Simulation summary

## trigonal Al3PNSb (#156)
PET-OMAD-S (machine-learned potential) results
ΔH_f: -0.3 eV atom⁻¹

## hexagonal YNbN2 (#194), biaxially strained by +1.5% in the (0001) plane
mBEEF results
atomic volume: 12 Å³/atom

## tetragonal MoPt2 (#139)
GAM results
atomic volume: 16 Å³/atom
expt.: MoPt2 (Immm): volume 14.77 Å³/atom (diffraction)

## rhombohedral Mg2Sc2Ag3 (#166), with the lattice vectors of Mg2Sc2Pt3
r²SCAN results
resistivity ρ at 300 K: 27 micro-ohm cm

## trigonal Pb3Ge2Sn (#156)
PET-OMat-S (machine-learned potential) results
Voigt–Reuss–Hill shear modulus: 7.71 GPa
polycrystalline Young's modulus (Hill): 21.32 GPa
c11: 34.38 GPa
c12: 21.03 GPa
c13: 32.51 GPa
c33: 61.06 GPa

## rhombohedral Ba3Lu4O9 (#146), -0.75% uniaxial strain parallel to [1-100]
r²SCAN results
lowest optical-branch frequency at the BZ center (negative for an imaginary mode): 32.92 1/cm
average ε_∞: 4.014
polarization-averaged long-wavelength refractive index: 2.004

## orthorhombic ScGaAl2N4 (#65), biaxially strained by +2% in the (100) plane
mBEEF results
atomic volume: 10 Å³/atom

## La4Zn3Ga (R-3m)
optB88-vdW results
remark: doubtful: it includes the strain energy of another functional's geometry
ΔH_f: -0.4 eV atom⁻¹

## 2H-CuAlO2, pressure: 12 GPa
r²SCAN results
atomic volume: 9 Å³/atom
expt.: CuAlO2 (P63/mmc) at ambient pressure: volume 9.99 Å³/atom (diffraction)

## MgHfIrIn (F-43m)
r²SCAN results
effective mass of electrons: 1.04 m0

## tetragonal LaIr2Zn2B (#123)
GGA-PBEsol results
bulk modulus B: 160 GPa

## tetragonal Ir5Pt3 (#123)
GGA-PBEsol results
remark: without LO-TO splitting
highest phonon wavenumber at q = 0 (without LO–TO splitting): 201 1/cm